First-principles data

According to r2SCAN+D4, V4Se5S4I4 (P4/nmm, No. 129) has a V/N of 30 Å³ per atom.
At the r2SCAN level, double perovskite Cs2CuSbBr6 (temperature: 300, carriers: electrons, doping: 19) shows a computed fundamental gap including spin–orbit effects of 1.09 eV.
At the r2SCAN+rVV10 level, K2AuAs (potassium gold arsenide) (Cmcm, No. 63) shows a total magnetic moment per atom of 0.0 μB per atom.
At the HSE06 level, Na5LiSi2O7 (P1) shows a computed energy gap of 5.3 eV.
Experiment gives Cs2CuO2 (I4/mmm) a volume of 23.03 Å³/atom (diffraction). At the HSE06 level, Cs2CuO2 (I4/mmm) shows a V/N of 27 Å³ per atom.
According to r2SCAN, Lu2NbO5(OH) (Pc, No. 7) has a theoretical density of 8.04 g/cm3, an energy above the lowest-energy combination of other phases of 45 meV per atom and a cohesion energy of 6.59 eV/atom.
In experiments on FePO4 (Pnma), the ordered moment is 4.15 μB (for Fe, at 2 K, by neutron diffraction, on a powder). At the r2SCAN+U level, FePO4 (Cc, No. 9) shows a maximum local magnetic moment of 3.86 μB, a saturation magnetization of 0.00 T and an energetic preference for ferromagnetism over the lowest-lying alternative ordering of -15 meV per magnetic atom.
According to PBE linear response, CsCu2F7 (cesium copper fluoride) (P4/mmm, No. 123) (transition: Néel) has a paramagnetic Curie temperature θp from linear-response theory of -652 K, a magnon band width W_mag (linear-response method) of 462 meV and a magnon velocity from linear response of 177.1 km/s.
At the r2SCAN level, Rb2TlGaTe4 (rubidium thallium gallium telluride) (C2/c, No. 15) shows a computed energy gap of 0.9 eV.
According to HSE06, MgTaO2N (P-1, No. 2) has a V/N of 11 Å³ per atom.
According to r2SCAN, intermetallic Lu4IrAu3 (Im-3m, No. 229) has a total magnetic moment per atom of 0.0 μB per atom.
At the r2SCAN level, Rb2MnGeCl6 (Fm-3m, No. 225) shows a ΔEf of -1.7 eV/atom.
At the HSE06 level, KNiRuO4 (potassium nickel ruthenium oxide) (Pm, No. 6) shows a maximum local magnetic moment of 1.62 μB, a saturation magnetization of 0.12 T and an energetic preference for ferromagnetism over the lowest-lying alternative ordering of -82 meV per magnetic atom.
According to r2SCAN, Mn2CoCuSb2 (manganese cobalt copper antimonide) (R3m, No. 160) has a ΔEf of -0.2 eV/atom.
According to r2SCAN+rVV10, CsInSb2 (cesium indium antimonide) (C2/m, No. 12) has a shear modulus of 15 GPa and a tensile modulus of 36 GPa.
At the HSE06 level, antifluorite Rb2S (Fm-3m) shows a computed energy gap of 3.0 eV.